Simulation summary

FeMgCaH$_6$ (space group #216), -1.5% biaxial strain in the (110) plane by SevenNet-0 (machine-learned potential) -> volume per atom 8 Å^3/atom
Sb$_2$OS$_2$ (space group #129) by PBE+D3(BJ) -> volume per atom 20 Å^3/atom [experimental value: Sb2OS2 (P-1): volume 22.01 Å³/atom (diffraction)]
CrN (space group #139), -2.4% uniaxial strain along [110] by GGA-PBE -> maximum local spin moment 2.308 μB, E$_{strain}$ 9.423 meV per atom, uniaxial tensile stress (negative in compression) -14.03 GPa [experimental value: unstrained CrN (phase not stated): ordered moment 2.36 μB (for Cr, 4.2 K, low-temperature distorted phase, neutron diffraction)]
stannite SnHgCu$_2$Se$_4$, +3% uniaxial strain along [001] by r2SCAN0 -> calculated energy band gap 1.1 eV [experimental value: unstrained SnHgCu2Se4 (stannite, I-42m): band gap 0.17 eV (300 K, direct)]
Zn$_2$LiAu (space group #225), on the lattice of AuScZn2 by vdW-DF-cx -> calculated energy band gap 0.0 eV
CuSbTeSe (space group #160) by RPBE (remark: doubtful: the gap is so narrow that the bands may be inverted) -> electron effective mass 0.06 m_e
In$_2$Y$_3$N$_5$ (space group #166) by GGA-PBEsol -> electron effective mass 0.31 m_e
Al$_3$Sb$_2$As (space group #156) by GGA-PBE -> Hill shear modulus 31.27 GPa, Hill-averaged Young's modulus 78.53 GPa, C$_{11}$ 99.51 GPa, C$_{12}$ 32.10 GPa, C$_{13}$ 27.61 GPa
purple plague (AuAl2) (space group Fm-3m), -0.75% uniaxial strain along [001] by GGA-PBE -> volume per atom 19 Å^3/atom [experimental value: unstrained AuAl2 (Fm-3m): volume 18.00 Å³/atom (diffraction)]
Zr3TaC4 (space group R-3m) by r2SCAN+SOC -> calculated energy band gap 0.0 eV
Ti2TaNbSi2Ge2 (space group Pmm2), +2% biaxial strain in the (010) plane by r2SCAN+rVV10 (remark: doubtful: it includes the strain energy of another functional's geometry) -> E$_{strain}$ 20.55 meV per atom
Ba3AsPO8 (space group R3m) by GLLB-SC -> electron effective mass 0.59 m_e
MoW$_3$O$_{12}$ (space group #25), +1.6% biaxial strain in the (001) plane by GGA-PBEsol -> mean biaxial stress (tension positive) 7.092 GPa
HfSiC$_2$ (space group #156) by LAK -> orientationally averaged effective hole mass (harmonic average) 1.036 m_e
Zn3V2O8 (space group Cmce) by mBJ (remark: doubtful) -> electron effective mass 4.26 m_e
Nb$_3$Si (space group #221) by PET-OMat-S (machine-learned potential) (remark: without LO-TO splitting) -> highest optical phonon frequency at Γ 272 cm⁻¹
Sn$_2$GeSi$_7$ (space group #160), +1.5% biaxial strain in the (0001) plane by GFN1-xTB (tight binding) -> E$_{strain}$ 3.734 meV per atom, mean biaxial stress (tension positive) 1.743 GPa
FeS (space group #67), on the lattice of FeSe by DFT-LDA -> magnetic moment 0.0 μ_B/atom
Nb$_2$SSe$_2$Te (space group #156), P3m1 order with 31% unlike pairs by SCAN (remark: doubtful: it includes the strain energy of another functional's geometry) -> energy relative to the P3m1 ordering with 8% unlike pairs 0.968 meV per atom
MoWCr$_2$N$_4$ (space group #8), -1.2% biaxial strain in the (100) plane by GGA-PBE -> maximum distance from W to its first-shell neighbors 2.138 Å, perpendicular strain ε$_⊥$ along the (100) normal 0.700 %
GaIn$_2$PAs$_2$ (space group #8) by HSE -> calculated E$_g$^dir 1.000 eV
CoNiCuAl3 (space group Amm2) by PET-OMat-S (machine-learned potential) -> volume per atom 12 Å^3/atom
In$_2$GdLu (space group #225) by PBE+U -> Fermi velocity averaged over the Fermi surface 5.129 10⁵ m/s, maximum local spin moment 6.972 μB
sulvanite NbCu$_3$Te$_4$ (space group #215) by GGA-PBEsol -> density 6.541 g/cm³, average nearest-neighbor distance ⟨d$_{NN}$⟩ 2.586 Å, a-axis length 5.863 Å, mean distance between the tellurium site and the 4 closest atoms 2.595 Å [experimental value: a = 5.923 Å (powder)]